Relaxed structures from a DFT study of W on Sr's site in SrBi2Ta2O9 (Cmc21)

They can include metastable forms and reference structures, such as a clean host or a free molecule. Learned potentials proposed many of the starting structures, and made any amorphous part.

A periodic cell (Bi36O162Sr17Ta36W, charge +1, atomic moments summing to 0.9 μB), relaxed in r2SCAN:
252
Lattice="12.5713 8.3291 0 12.5713 -8.3291 0 0 0 -16.6749" pbc="T T T"
O 12.512 7.589 -16.65
W 11.556 -7.214 -16.387
Bi 7.547 -1.212 -16.296
Bi 17.607 -1.218 -16.3
Bi 5.058 1.541 -16.318
Bi 20.089 1.558 -16.339
Bi 7.501 4.305 -16.303
Bi 17.613 4.342 -16.308
O 10.423 -2.662 -15.544
O 14.72 -2.653 -15.524
O 2.372 0.059 -15.456
O 10.481 2.81 -15.468
O 14.668 2.877 -15.501
O 10.962 -5.416 -15.369
O 10.873 0.049 -15.375
O 14.32 0.082 -15.371
O 10.949 5.507 -15.437
O 14.188 5.639 -15.417
O 14.386 -5.416 -15.32
O 22.882 -0.162 -15.329
O 6.313 -2.683 -15.104
O 18.832 -2.69 -15.11
O 6.288 0.096 -15.096
O 18.878 0.091 -15.104
O 6.294 2.85 -15.087
O 18.854 2.878 -15.114
O 12.537 -7.225 -14.559
O 12.582 -1.609 -14.084
O 8.631 -1.001 -14.072
O 16.552 -1.005 -14.066
O 21.198 1.802 -14.12
O 8.642 4.562 -14.133
O 16.498 4.603 -14.138
Ta 10.441 -6.909 -13.997
Ta 14.718 -6.904 -14.046
Sr 12.617 -4.117 -13.98
Ta 10.482 -1.354 -13.976
Ta 14.705 -1.373 -14.002
Sr 12.59 1.394 -13.972
O 3.973 1.758 -13.958
O 12.571 3.912 -14.026
Ta 10.478 4.155 -13.975
Ta 14.658 4.205 -14.007
Sr 12.546 6.948 -13.977
Bi 7.533 -4.311 -13.525
Bi 17.594 -4.345 -13.497
Bi 20.104 -1.567 -13.522
Bi 5.034 -1.544 -13.525
Bi 7.557 1.215 -13.509
Bi 17.608 1.211 -13.518
O 10.485 -2.867 -12.751
O 14.685 -2.861 -12.737
O 1.895 -0.025 -12.73
O 10.435 2.704 -12.697
O 14.715 2.734 -12.721
O 10.98 -5.605 -12.614
O 14.172 -5.633 -12.618
O 10.882 -0.05 -12.592
O 14.286 -0.04 -12.607
O 23.18 0.009 -12.623
O 10.858 5.525 -12.622
O 14.259 5.533 -12.621
O 6.295 -2.858 -12.321
O 18.844 -2.867 -12.314
O 6.282 -0.076 -12.311
O 18.887 -0.077 -12.318
O 6.33 2.704 -12.302
O 18.846 2.7 -12.32
O 8.658 -4.574 -11.362
O 16.5 -4.589 -11.37
O 3.937 -1.695 -11.383
O 21.197 -1.722 -11.353
O 12.585 -3.898 -11.259
O 8.636 0.997 -11.3
O 16.535 1.022 -11.313
O 12.576 1.649 -11.296
Ta 10.503 -4.191 -11.236
Ta 14.656 -4.191 -11.229
Ta 2.086 -1.373 -11.232
Sr 12.601 -1.386 -11.195
Ta 23.045 -1.383 -11.206
Ta 10.482 1.38 -11.193
Ta 14.686 1.392 -11.224
Sr 12.583 4.18 -11.186
O 12.562 7.136 -11.19
Sr 12.576 -6.977 -11.137
Bi 5.049 1.56 -10.751
Bi 7.553 -1.199 -10.732
Bi 17.615 -1.193 -10.731
Bi 20.12 1.577 -10.743
Bi 7.539 4.342 -10.732
Bi 17.615 4.344 -10.73
O 10.457 -2.698 -9.962
O 14.723 -2.707 -9.951
O 2.125 0.098 -9.947
O 10.454 2.845 -9.911
O 14.681 2.855 -9.928
O 10.875 -5.5 -9.812
O 14.278 -5.498 -9.821
O 23.016 0.037 -9.848
O 10.9 0.054 -9.816
O 14.285 0.058 -9.835
O 10.835 5.587 -9.825
O 14.324 5.616 -9.834
O 6.301 -2.669 -9.538
O 18.857 -2.667 -9.538
O 6.283 0.099 -9.53
O 18.883 0.109 -9.532
O 6.308 2.88 -9.543
O 18.858 2.893 -9.547
O 12.576 -7.178 -8.49
O 12.589 -1.633 -8.515
Ta 10.487 -1.387 -8.452
O 8.643 -1.001 -8.536
O 16.54 -0.988 -8.528
O 3.967 1.779 -8.527
O 21.203 1.804 -8.514
O 12.574 3.954 -8.503
O 8.618 4.549 -8.49
O 16.544 4.54 -8.516
Ta 10.475 -6.917 -8.413
Sr 12.589 -4.153 -8.408
Ta 14.687 -1.369 -8.442
Ta 2.124 1.408 -8.434
Sr 12.603 1.416 -8.415
Ta 10.47 4.189 -8.432
Ta 14.691 4.199 -8.432
Sr 12.58 6.949 -8.422
Bi 7.559 -4.33 -7.955
Bi 20.129 -1.568 -7.953
Bi 17.609 1.21 -7.959
Bi 17.608 -4.344 -7.95
Bi 5.037 -1.564 -7.945
Bi 7.541 1.214 -7.947
O 10.471 -2.869 -7.177
O 14.686 -2.84 -7.161
O 2.124 -0.07 -7.164
O 14.294 -0.035 -7.052
O 23.023 -0.012 -7.057
O 10.475 2.713 -7.139
O 14.685 2.726 -7.145
O 10.898 -5.602 -7.005
O 14.291 -5.591 -7.047
O 10.892 -0.059 -7.041
O 10.875 5.531 -7.034
O 14.275 5.521 -7.048
O 18.852 -2.862 -6.759
O 6.282 -0.099 -6.752
O 18.869 2.679 -6.757
O 6.304 -2.877 -6.75
O 18.899 -0.067 -6.747
O 6.309 2.692 -6.746
O 8.646 -4.554 -5.754
O 16.548 -4.532 -5.756
O 8.641 0.991 -5.75
O 16.54 1.019 -5.753
Ta 10.492 -4.157 -5.654
Ta 14.698 -4.177 -5.652
O 12.581 -3.927 -5.699
O 3.96 -1.786 -5.745
O 21.205 -1.775 -5.733
Ta 10.489 1.363 -5.678
O 12.584 1.638 -5.715
O 12.575 7.209 -5.696
Sr 12.614 -6.933 -5.645
Ta 2.118 -1.374 -5.644
Sr 12.61 -1.392 -5.639
Ta 14.689 1.398 -5.644
Sr 12.598 4.161 -5.647
Ta 10.48 6.919 -5.645
Bi 7.545 -1.206 -5.176
Bi 17.6 -1.198 -5.186
Bi 20.101 1.578 -5.219
Bi 7.525 4.325 -5.193
Bi 17.604 4.355 -5.169
Bi 5.01 1.572 -5.13
O 14.704 -2.683 -4.391
O 10.467 -2.644 -4.436
O 2.16 0.094 -4.392
O 10.441 2.848 -4.371
O 14.708 2.869 -4.355
O 14.314 -5.485 -4.266
O 14.289 0.064 -4.271
O 10.902 5.595 -4.26
O 14.267 5.621 -4.262
O 10.861 -5.439 -4.153
O 23.001 0.018 -4.228
O 10.893 0.064 -4.25
O 6.296 -2.673 -3.982
O 18.838 -2.682 -3.998
O 6.278 0.092 -3.966
O 18.89 0.094 -3.982
O 6.307 2.867 -3.964
O 18.868 2.863 -3.977
O 12.608 -7.172 -3.056
O 8.638 -1.006 -2.957
O 16.554 -0.986 -3.005
O 3.947 1.779 -2.97
O 12.576 3.905 -2.962
Ta 10.53 -6.925 -2.878
O 12.599 -1.612 -2.936
Ta 10.489 -1.363 -2.902
Ta 14.706 -1.369 -2.879
Sr 12.602 1.388 -2.85
Ta 10.489 4.147 -2.913
Ta 14.656 4.222 -2.854
O 8.654 4.576 -2.939
O 16.507 4.595 -2.933
Sr 12.596 6.994 -2.876
Ta 14.648 -6.918 -2.823
Sr 12.651 -4.133 -2.846
O 21.28 1.836 -2.82
Bi 20.068 -1.581 -2.453
Bi 7.587 -4.34 -2.393
Bi 17.552 -4.348 -2.38
Bi 5.04 -1.567 -2.408
Bi 7.544 1.217 -2.398
Bi 17.614 1.223 -2.42
O 10.49 -2.974 -1.727
O 14.737 -2.832 -1.616
O 2.148 -0.118 -1.642
O 10.489 2.722 -1.576
O 14.674 2.748 -1.573
O 14.29 -5.572 -1.492
O 10.862 -0.091 -1.468
O 14.333 -0.025 -1.495
O 10.97 5.544 -1.502
O 14.166 5.553 -1.468
O 23.115 0.036 -1.393
O 11.128 -5.848 -1.198
O 18.819 -2.864 -1.212
O 6.327 -2.845 -1.19
O 6.266 -0.066 -1.176
O 18.874 -0.081 -1.21
O 6.288 2.681 -1.195
O 18.855 2.704 -1.21
O 8.722 -4.6 -0.283
O 16.534 -4.534 -0.238
O 12.602 -3.815 -0.179
O 3.937 -1.793 -0.212
O 21.172 -1.816 -0.212
O 8.626 1.021 -0.203
O 16.558 1.056 -0.19
O 12.584 1.579 -0.177
Ta 14.673 -4.188 -0.098
Ta 10.54 -4.09 -0.118
Ta 2.133 -1.337 -0.08
Sr 12.635 -1.326 -0.067
Ta 10.476 1.367 -0.09
Ta 14.713 1.39 -0.096
Sr 12.604 4.071 -0.09
Ta 10.424 6.776 -0.105

A periodic cell (Bi16O72Sr7Ta16W, charge +2, atomic moments summing to 1.9 μB), relaxed in r2SCAN with forces of up to 0.30 eV/Å left:
112
Lattice="0 0 -11.1166 0 11.1055 -5.5583 12.5713 -2.7764 0" pbc="T T T"
O 10.305 8.327 -15.396
O 6.316 8.391 -15.142
O 8.639 4.556 -14.165
O 3.919 7.353 -14.166
Ta 10.477 4.177 -14.036
O 0.012 6.744 -14.01
Ta 2.084 6.946 -14.041
Sr 12.529 6.97 -14.021
Bi 5.086 4.028 -13.586
Bi 7.554 6.793 -13.575
Bi 5.032 9.52 -13.616
O 10.492 2.671 -12.759
O 1.735 8.405 -12.725
O 10.814 5.537 -12.625
O 2.122 5.604 -12.562
O 10.456 8.311 -12.64
O 6.284 5.486 -12.355
O 6.308 8.267 -12.365
O 6.333 2.741 -12.35
O 8.703 0.94 -11.486
O 3.86 3.703 -11.33
Sr 12.526 4.201 -11.265
O 8.593 6.63 -11.282
O 3.963 9.346 -11.338
Ta 2.115 9.692 -11.273
O 0.021 9.934 -11.265
Ta 10.534 1.343 -11.218
O 12.565 1.706 -11.244
Ta 2.037 4.165 -11.244
Ta 10.437 6.948 -11.238
Bi 7.517 -1.215 -10.827
Bi 4.981 1.607 -10.802
Bi 7.523 4.341 -10.792
Bi 5.032 7.136 -10.787
O 1.411 2.373 -10.3
O 1.73 8.242 -9.95
O 10.441 2.828 -9.924
O 10.574 8.405 -9.856
O 10.828 5.582 -9.847
O 10.774 0.106 -9.735
O 2.103 5.352 -9.705
O 2.152 -0.233 -9.635
O 6.264 0.098 -9.588
O 6.286 2.877 -9.594
O 6.257 5.643 -9.577
O 6.327 8.417 -9.589
O 3.804 1.913 -8.745
O 3.936 7.303 -8.575
Ta 10.423 -1.371 -8.485
O 8.573 -1.002 -8.458
Ta 1.99 1.365 -8.507
Sr 12.487 1.417 -8.459
O 8.611 4.541 -8.479
O 0.006 6.737 -8.496
Sr 12.536 6.888 -8.542
Ta 2.094 6.972 -8.455
O 12.542 -1.627 -8.378
Ta 10.45 4.186 -8.441
Bi 7.546 1.196 -8.062
Bi 5.109 9.58 -8.079
Bi 5.001 3.996 -8.036
Bi 7.522 6.748 -8.028
O 1.706 2.901 -7.255
O 10.215 8.197 -7.189
O 10.504 2.721 -7.125
O 1.69 8.467 -7.141
O 10.823 -0.048 -7.009
O 2.135 0.145 -6.958
O 10.911 5.556 -7.042
O 2.094 5.68 -6.963
O 6.274 2.666 -6.85
O 6.263 -0.07 -6.812
O 6.252 5.471 -6.782
O 6.315 8.261 -6.808
O 3.935 3.771 -5.805
O 12.539 7.776 -5.794
Sr 12.527 -1.404 -5.747
O 8.599 1.026 -5.72
Ta 10.448 1.338 -5.663
Sr 12.533 4.086 -5.72
Ta 2.095 4.152 -5.734
O 0.012 4.33 -5.682
O 8.555 6.536 -5.697
Ta 10.353 6.959 -5.671
O 3.996 9.38 -5.728
Ta 2.202 9.689 -5.634
Bi 7.521 -1.194 -5.319
Bi 5.083 1.552 -5.307
Bi 5.078 7.07 -5.257
Bi 7.54 4.317 -5.241
O 1.744 2.647 -4.397
O 10.517 2.847 -4.381
O 1.617 8.273 -4.419
O 10.955 5.616 -4.336
O 10.881 0.039 -4.183
O 2.081 5.455 -4.222
O 2.135 -0.128 -4.145
O 6.284 2.879 -4.053
O 6.271 0.062 -4.044
O 6.271 5.624 -4.003
Ta 2.267 1.412 -3.003
Sr 12.561 1.453 -2.962
O 8.624 -0.933 -2.885
O 4.063 1.735 -2.94
Ta 10.4 -1.396 -2.836
O 0.067 1.044 -2.663
Bi 7.566 1.239 -2.446
O 1.591 2.833 -1.673
O 11.166 -0.277 -1.282
O 6.291 -0.084 -1.273
O 2.181 0.263 -1.261
W 0.41 1.293 -0.723

A periodic cell (Bi16O72Sr7Ta16W, charge +4), relaxed in HSE06:
112
Lattice="0 0 -11.1166 0 11.1055 -5.5583 12.5713 -2.7764 0" pbc="T T T"
O 1.613 8.425 -15.477
O 10.26 8.298 -15.432
O 6.312 8.391 -15.148
O 8.686 4.555 -14.178
O 3.894 7.358 -14.159
Ta 10.521 4.237 -14.093
O 0.005 6.719 -14.122
Ta 2.066 7.014 -14.093
Sr 0.003 9.742 -13.961
Bi 5.05 9.487 -13.552
Bi 5.022 3.909 -13.535
Bi 7.539 6.703 -13.512
O 10.544 2.682 -12.762
O 2.043 5.454 -12.764
O 10.668 8.31 -12.71
O 10.886 5.508 -12.649
O 1.685 8.282 -12.646
O 1.376 2.524 -12.39
O 6.284 8.2 -12.35
O 6.293 2.657 -12.326
O 6.286 5.422 -12.324
O 8.697 0.974 -11.385
O 3.873 3.731 -11.367
O 8.657 6.617 -11.423
O 3.921 9.387 -11.428
Ta 10.442 1.511 -11.268
Ta 2.132 4.285 -11.267
O 0.003 4.296 -11.189
Ta 10.478 6.904 -11.21
Sr 0.001 6.989 -11.188
Ta 2.097 9.678 -11.214
O 0.001 9.892 -11.198
W 12.569 -0.762 -10.956
Bi 7.505 -1.255 -10.777
Bi 5.085 1.533 -10.781
Bi 7.475 4.294 -10.763
Bi 5.066 7.106 -10.785
O 10.998 -0.053 -9.973
O 1.568 2.722 -9.971
O 2.288 -0.035 -9.878
O 10.463 2.792 -9.898
O 2.116 5.57 -9.901
O 1.763 8.349 -9.852
O 10.406 8.384 -9.922
O 10.812 5.571 -9.849
O 6.328 0.108 -9.598
O 6.25 2.893 -9.581
O 6.285 5.67 -9.605
O 6.295 8.425 -9.606
O 12.567 -1.555 -9.011
O 8.673 -0.962 -8.526
O 3.897 1.788 -8.537
O 8.649 4.514 -8.475
O 0.008 6.774 -8.535
O 3.928 7.315 -8.498
Sr 0.004 9.69 -8.481
Ta 10.446 -1.408 -8.439
Ta 2.119 1.364 -8.441
Ta 10.472 4.213 -8.368
Sr 0.002 4.273 -8.355
Ta 2.107 6.99 -8.37
Bi 7.529 1.2 -7.964
Bi 7.482 6.695 -8.029
Bi 5.109 9.497 -8.039
Bi 4.985 3.95 -7.931
O 1.901 -0.025 -7.155
O 10.337 8.14 -7.196
O 10.942 -0.054 -7.122
O 1.63 2.718 -7.125
O 10.548 2.727 -7.132
O 2.051 5.498 -7.136
O 10.924 5.567 -7.009
O 1.657 8.336 -7.008
O 6.316 -0.149 -6.793
O 6.212 2.589 -6.781
O 6.273 5.385 -6.803
O 6.304 8.183 -6.828
O 8.669 0.974 -5.824
O 3.895 3.708 -5.825
Ta 10.494 1.339 -5.651
O 0.009 4.344 -5.699
O 8.479 6.516 -5.697
Sr 0.003 6.868 -5.676
Ta 10.212 6.951 -5.664
O 4.103 9.333 -5.707
Ta 2.363 9.728 -5.668
Sr 0 1.353 -5.608
Ta 2.072 4.116 -5.644
Bi 7.528 -1.211 -5.266
Bi 5.023 1.524 -5.208
Bi 7.477 4.248 -5.178
Bi 5.113 7.032 -5.195
O 2.161 0.056 -4.368
O 10.489 2.829 -4.394
O 2.104 5.607 -4.394
O 10.972 5.655 -4.36
O 10.862 0.044 -4.231
O 1.711 2.821 -4.221
O 6.322 0.07 -4.029
O 6.225 2.833 -4.017
O 6.272 5.584 -4.01
O 12.568 -1.712 -3.094
Ta 10.523 -1.461 -2.869
Ta 2.046 1.314 -2.868
Sr 0 4.187 -2.923
O 8.754 -0.891 -2.83
O 3.828 1.849 -2.841
Bi 7.569 1.133 -2.441
O 2.21 -0.195 -1.642
O 11.197 -0.246 -1.274
O 6.317 -0.138 -1.252
O 12.56 -2.418 -0.295

A periodic cell (Bi16O72Sr7Ta16W, charge +3, net moment 1 μB), relaxed in HSE06:
112
Lattice="0 0 -11.1166 0 11.1055 -5.5583 12.5713 -2.7764 0" pbc="T T T"
O 1.615 8.396 -15.489
O 10.293 8.271 -15.388
O 6.325 8.403 -15.119
O 8.687 4.554 -14.199
O 3.902 7.351 -14.161
Ta 10.516 4.224 -14.096
O 0.008 6.719 -14.067
Ta 2.079 6.997 -14.092
Sr 0.01 9.725 -13.96
Bi 5.04 3.932 -13.524
Bi 7.542 6.707 -13.494
Bi 5.068 9.485 -13.529
O 10.484 2.717 -12.716
O 2.099 5.484 -12.716
O 10.874 5.521 -12.663
O 1.703 8.294 -12.658
O 10.432 8.308 -12.665
O 1.467 2.611 -12.527
O 6.271 2.641 -12.339
O 6.303 5.391 -12.341
O 6.287 8.179 -12.344
W 12.563 -0.751 -11.264
O 8.692 0.964 -11.337
Ta 10.447 1.495 -11.252
O 3.874 3.713 -11.333
O 0 4.335 -11.316
Ta 2.123 4.261 -11.253
O 8.639 6.522 -11.348
O 3.943 9.31 -11.345
O -0.001 9.935 -11.287
Ta 10.461 6.892 -11.238
Sr 0.003 6.969 -11.23
Ta 2.114 9.668 -11.24
Bi 7.555 -1.211 -10.708
Bi 5.03 1.561 -10.719
Bi 7.496 4.324 -10.741
Bi 5.036 7.143 -10.744
O 11.114 -0.11 -10.012
O 1.447 2.66 -10.012
O 10.498 2.755 -9.856
O 2.081 5.523 -9.859
O 10.87 5.55 -9.869
O 1.706 8.326 -9.875
O 10.433 8.339 -9.909
O 2.232 -0.07 -9.832
O 6.309 0.114 -9.565
O 6.239 2.903 -9.567
O 6.287 5.675 -9.585
O 6.301 8.442 -9.583
O 8.728 -0.867 -8.637
O 3.837 1.877 -8.648
O 3.907 7.325 -8.558
O 8.672 4.537 -8.507
O 0.012 6.745 -8.505
Sr 0.008 9.715 -8.524
O 12.562 -1.688 -8.412
Ta 10.514 -1.422 -8.439
Ta 2.047 1.353 -8.443
Sr 0 4.227 -8.399
Ta 10.495 4.228 -8.377
Ta 2.086 6.998 -8.381
Bi 7.541 1.195 -7.958
Bi 7.479 6.716 -8.021
Bi 5.124 9.533 -8.01
Bi 4.98 3.948 -7.942
O 10.315 8.199 -7.172
O 2.126 -0.024 -7.108
O 10.875 0.001 -7.122
O 1.694 2.772 -7.128
O 10.527 2.775 -7.097
O 2.081 5.545 -7.1
O 10.949 5.605 -7.032
O 1.65 8.37 -7.031
O 6.336 -0.159 -6.796
O 6.201 2.602 -6.786
O 6.286 5.398 -6.791
O 6.28 8.166 -6.827
O 8.644 1.012 -5.778
O 3.919 3.739 -5.777
Sr 12.57 -1.41 -5.681
Ta 10.483 1.344 -5.672
Ta 2.085 4.118 -5.667
O 0.011 4.354 -5.724
O 8.514 6.524 -5.694
Sr 0.007 6.866 -5.687
Ta 10.245 6.969 -5.666
O 4.082 9.352 -5.693
Ta 2.338 9.74 -5.667
Bi 7.553 -1.18 -5.208
Bi 5.008 1.556 -5.187
Bi 7.483 4.261 -5.188
Bi 5.125 7.05 -5.188
O 10.527 2.81 -4.36
O 2.074 5.582 -4.356
O 10.983 5.635 -4.372
O 2.128 0.007 -4.348
O 10.872 0.018 -4.287
O 1.7 2.79 -4.278
O 6.305 0.097 -4.013
O 6.239 2.855 -4.011
O 6.292 5.606 -4.004
O 12.564 -1.699 -3.054
O 8.714 -0.92 -2.952
Sr -0.001 4.202 -2.972
Ta 10.497 -1.453 -2.918
Ta 2.067 1.321 -2.915
O 3.86 1.819 -2.942
Bi 7.539 1.171 -2.417
O 2.219 -0.136 -1.609
O 11.096 -0.159 -1.411
O 6.341 -0.151 -1.255
O 12.542 -2.48 -0.155

A periodic cell (Bi16O72Sr7Ta16W, charge +2, net moment 2 μB), relaxed in HSE06:
112
Lattice="0 0 -11.1166 0 11.1055 -5.5583 12.5713 -2.7764 0" pbc="T T T"
O 10.303 8.332 -15.465
O 1.679 8.347 -15.421
O 6.256 8.447 -15.146
Ta 10.514 4.217 -14.054
O 8.672 4.541 -14.106
O 0.009 6.676 -14.101
Ta 2.078 6.993 -14.056
O 3.923 7.307 -14.114
Sr 0.014 9.752 -14.048
Bi 5.086 3.971 -13.561
Bi 7.559 6.755 -13.482
Bi 5.027 9.52 -13.488
O 10.552 2.626 -12.782
O 2.032 5.408 -12.776
O 10.727 8.293 -12.756
O 10.909 5.485 -12.628
O 1.687 8.264 -12.634
O 1.456 2.585 -12.417
O 6.293 2.651 -12.357
O 6.331 5.437 -12.333
O 6.283 8.216 -12.333
O 8.594 1.034 -11.373
O 3.997 3.827 -11.369
O 8.686 6.651 -11.432
O 3.907 9.418 -11.438
Ta 10.351 1.477 -11.263
Ta 2.236 4.253 -11.263
Ta 10.519 6.933 -11.217
Sr 0.012 6.962 -11.193
Ta 2.078 9.711 -11.215
O 0.013 9.906 -11.199
O 0.005 4.256 -11.111
W 0.006 2.265 -10.907
Bi 7.472 -1.265 -10.777
Bi 5.128 1.539 -10.781
Bi 7.527 4.344 -10.718
Bi 5.083 7.108 -10.702
O 10.413 2.849 -9.983
O 2.168 5.62 -9.976
O 10.442 8.42 -9.955
O 2.275 -0.007 -9.896
O 10.835 0.036 -9.902
O 1.751 2.808 -9.906
O 10.835 5.599 -9.854
O 1.763 8.371 -9.855
O 6.328 0.119 -9.593
O 6.291 2.905 -9.585
O 6.331 5.692 -9.578
O 6.253 8.478 -9.577
O 0.005 1.276 -9.145
O 0.009 6.701 -8.616
Ta 10.434 -1.388 -8.463
O 8.643 -1.035 -8.461
Ta 2.157 1.389 -8.466
O 3.943 1.748 -8.466
O 8.654 4.553 -8.504
O 3.943 7.308 -8.498
Sr 0.008 4.24 -8.351
Ta 10.489 4.198 -8.408
Ta 2.1 6.972 -8.408
Sr 0.011 9.711 -8.417
Bi 7.547 1.186 -7.923
Bi 5.055 3.978 -7.919
Bi 7.605 6.715 -7.884
Bi 4.986 9.464 -7.904
O 1.87 -0.031 -7.191
O 10.528 2.679 -7.199
O 2.06 5.457 -7.193
O 10.441 8.164 -7.235
O 10.965 -0.083 -7.106
O 1.621 2.694 -7.108
O 10.941 5.473 -7.063
O 1.65 8.252 -7.065
O 6.304 -0.138 -6.77
O 6.256 2.602 -6.786
O 6.33 5.395 -6.787
O 6.298 8.21 -6.753
O 8.68 0.972 -5.839
O 3.909 3.743 -5.839
O 8.693 6.471 -5.826
O 3.895 9.251 -5.822
Ta 10.503 1.354 -5.662
Ta 2.081 4.129 -5.663
O 0.009 4.382 -5.717
Ta 10.531 6.986 -5.67
Ta 2.076 9.756 -5.67
O 0.002 9.982 -5.692
Sr 0.009 1.358 -5.609
Sr 0.009 6.909 -5.649
Bi 7.507 -1.227 -5.187
Bi 5.049 1.574 -5.195
Bi 7.589 4.376 -5.151
Bi 5.025 7.109 -5.149
O 2.155 0.085 -4.389
O 10.467 2.831 -4.414
O 2.122 5.6 -4.409
O 10.906 5.576 -4.301
O 10.877 0.061 -4.243
O 1.709 2.831 -4.249
O 6.317 0.132 -4.033
O 6.269 2.879 -4.017
O 6.322 5.656 -4.013
O 0.007 1.114 -3.062
Ta 10.534 -1.419 -2.865
O 8.736 -0.922 -2.863
Ta 2.054 1.359 -2.86
O 3.843 1.871 -2.857
Sr 0.008 4.182 -2.917
Bi 7.522 1.168 -2.457
O 2.14 -0.16 -1.668
O 11.128 -0.197 -1.299
O 6.277 -0.12 -1.224

A periodic cell (Bi16O72Sr7Ta16W, charge +1, net moment 1 μB), relaxed in HSE06:
112
Lattice="0 0 -11.1166 0 11.1055 -5.5583 12.5713 -2.7764 0" pbc="T T T"
O 1.605 8.391 -15.473
O 10.331 8.161 -15.339
O 6.26 8.455 -15.157
O 3.903 7.372 -14.181
O 12.564 3.906 -14.08
O 8.67 4.557 -14.129
Ta 10.495 4.138 -14.037
Sr 12.561 6.944 -14.014
Ta 2.07 6.973 -14.034
Bi 4.991 3.948 -13.453
Bi 7.526 6.723 -13.506
Bi 5.014 9.519 -13.524
O 10.487 2.606 -12.811
O 1.726 2.791 -12.662
O 2.116 5.547 -12.731
O 1.68 8.327 -12.681
O 10.868 5.496 -12.644
O 10.617 8.339 -12.617
O 6.243 8.191 -12.356
O 6.28 2.653 -12.318
O 6.291 5.424 -12.339
O 8.738 0.94 -11.434
O 3.934 3.827 -11.369
O 8.653 6.601 -11.392
O 3.912 9.408 -11.438
O 0.01 4.502 -11.306
Ta 2.079 9.761 -11.251
Ta 10.547 1.428 -11.241
Ta 2.087 4.165 -11.233
Ta 10.49 6.91 -11.245
Sr 0.064 6.993 -11.223
O 12.558 7.138 -11.213
W 11.543 -1.675 -10.859
Bi 7.511 -1.218 -10.761
Bi 5.07 1.565 -10.738
Bi 7.502 4.348 -10.724
Bi 5.021 7.13 -10.741
O 10.413 2.848 -9.968
O 2.329 0.019 -9.907
O 10.853 5.577 -9.861
O 2.113 5.655 -9.943
O 1.74 8.4 -9.874
O 10.94 0.113 -9.822
O 1.781 2.89 -9.825
O 10.426 8.319 -9.796
O 6.333 0.148 -9.602
O 6.269 2.911 -9.573
O 6.288 5.707 -9.6
O 6.229 8.468 -9.597
O 12.52 -1.679 -9.029
O 8.65 -1.001 -8.591
O 12.555 3.94 -8.575
Ta 2.12 1.421 -8.543
O 3.939 1.75 -8.485
Sr 0.049 4.206 -8.455
Ta 10.487 4.171 -8.476
O 8.658 4.565 -8.522
Ta 2.08 6.987 -8.452
O 3.913 7.362 -8.501
Sr 0.028 9.752 -8.487
Ta 10.451 -1.371 -8.444
Bi 7.488 6.729 -7.966
Bi 7.533 1.215 -7.925
Bi 4.999 3.935 -7.909
Bi 5.003 9.508 -7.949
O 1.867 0.005 -7.192
O 10.506 2.725 -7.165
O 2.046 5.519 -7.162
O 10.976 -0.06 -7.073
O 1.612 2.72 -7.121
O 10.959 5.55 -7.088
O 1.581 8.336 -7.076
O 10.552 8.362 -6.97
O 6.339 -0.178 -6.813
O 6.26 2.626 -6.776
O 6.284 5.401 -6.801
O 6.255 8.203 -6.809
O 8.683 0.95 -5.846
O 3.906 3.753 -5.84
O 8.624 6.535 -5.814
O 3.901 9.309 -5.819
Ta 10.511 1.359 -5.693
O 12.565 1.599 -5.714
Ta 2.07 4.126 -5.69
Ta 10.434 6.788 -5.679
Sr 0.045 6.855 -5.688
Ta 2.108 9.758 -5.673
Sr 0.046 1.358 -5.636
O 12.501 7.583 -5.557
Bi 7.486 -1.204 -5.218
Bi 7.473 4.296 -5.159
Bi 5.022 7.114 -5.159
Bi 4.979 1.557 -5.087
O 2.138 0.087 -4.416
O 10.452 2.812 -4.411
O 10.942 5.496 -4.354
O 2.086 5.602 -4.401
O 1.718 2.82 -4.313
O 10.866 0.061 -4.208
O 6.322 0.117 -4.023
O 6.229 2.903 -4.012
O 6.29 5.675 -4.022
O 0.031 1.149 -3.072
O 3.923 1.772 -3.005
Ta 10.527 -1.397 -2.911
Sr 0.07 4.176 -2.875
O 8.729 -0.934 -2.834
Ta 2.055 1.414 -2.837
Bi 7.579 1.155 -2.361
O 2.123 -0.103 -1.656
O 11.121 -0.305 -1.22
O 6.29 -0.12 -1.22
